Calculated properties

Calculations on Ba3Pd3Ge in Cmcm, No. 63 with r2SCAN yield a germanium electric field gradient (Vzz) of -2.79 ×10²¹ V/m², a (Vxx − Vyy)/Vzz at the Ge site of 0.68, a magnitude of the Ge quadrupole coupling constant of 13.2 MHz and a max. NQR freq. (Ge) of 2.12 MHz.
Calculations on SnGeS3 in P21/c, No. 14 with r²SCAN+rVV10 yield a mean net atomic charge of Sn from Bader analysis of 1.12 e, a mean net atomic charge of Ge from Bader analysis of 1.42 e and a mean net atomic charge of S from Bader analysis of -0.85 e.
Calculations on Rb2Si3B2O10 in Fdd2 with r2SCAN yield a nearest-neighbour B–O distance of 1.46 Å, a nearest-neighbour Si–O distance of 1.60 Å and a nearest-neighbour Rb–O distance of 2.98 Å.
Calculations on Mn2GaC in R-3m, No. 166 with r2SCAN yield a colour parameter L* of 81, a CIELAB red-green coordinate a* of -1, a colour coordinate b* of 4 and a C* of 4.
With r2SCAN, we obtain for La3PdAg3 in Imm2 an unscreened plasma energy of the conduction electrons of 3.18 eV, a minimum Drude plasma frequency over polarization directions of 2.91 eV, a lowest bulk plasmon energy of 10.73 eV, a −ε1/ε2 at 633 nm of 0.41, a fraction of incident sunlight absorbed by an opaque specimen of 41 % and a luminous transmittance of a 10 nm thick film of 38 %.
With r2SCAN, we obtain for Ca2In3Ga2 in C2/m, No. 12 an optical absorption per unit volume of a small spherical particle in water between 400 and 700 nm of 14 μm²/μm³ and an optical absorption per unit volume of a small spherical particle in water between 700 and 1350 nm of 3.7 μm²/μm³.
Measurements on CrO2 (P42/mnm) find a volume of 9.50 Å³/atom (diffraction). With r²SCAN+U, we obtain for chromium dioxide in C2/m, No. 12 a mean atomic volume of 10 Å^3/atom.
Calculations on AgGa in Pnma, No. 62 with r2SCAN yield a shear modulus of 26.3 GPa, a Young's modulus (Y) of 71.5 GPa, a Poisson's ratio of 0.36, a ρ of 8.45 g/cm³, a bulk modulus of elasticity of 84.9 GPa and a Ranganathan–Ostoja-Starzewski anisotropy index of 1.6.
With r2SCAN, we obtain for Sc4AuGaO in Cmcm, No. 63 an optical absorption per unit volume of a small spherical particle in water between 400 and 700 nm of 17 μm²/μm³ and an optical absorption per unit volume of a small spherical particle in water between 700 and 1350 nm of 4.5 μm²/μm³.
Calculations on SmRh3 in P63/mmc with r2SCAN yield a mean Sm Bader volume of 17.2 Å^3 and a mean Rh Bader volume of 17.5 Å^3.
Calculations on RbFeSeS in C2/m, No. 12 with r²SCAN+rVV10 yield a formation energy from the elements of -1.0 eV per atom.
Calculations on B2 VRu in Pm-3m with r²SCAN + spin-orbit coupling yield a spin part of the magnetisation of 0.36 T.
Calculations on PdCrTaO6 in P42nm with r²SCAN+U yield a mn* parallel to the (001) plane of 1.0 mₑ and an electron mass parallel to the c-axis of 1.8 mₑ.
With r2SCAN, we obtain for Ti5VMn4 in P4/mmm a free-carrier plasma frequency of 3.94 eV, a r.m.s. Fermi speed of 2.93 ×10⁵ m/s, a λ × ρ0 of 9.82 ×10⁻¹⁶ Ω m², a smallest intraband plasma frequency of 2.33 eV, a maximum plasma frequency of 4.53 eV and a ρ0λ along the best axis of 7.43 ×10⁻¹⁶ Ω m².
With r2SCAN, we obtain for Mg2AgGa2 in C2/m, No. 12 a minimum Ga–Ga interatomic distance of 2.54 Å, a nearest-neighbour Ag–Ga distance of 2.58 Å and a nearest-neighbour Mg–Ga distance of 2.81 Å.
With HSE06, we obtain for Tl2ZrF6 in P42/mnm, No. 136 a calculated band gap of 5.8 eV.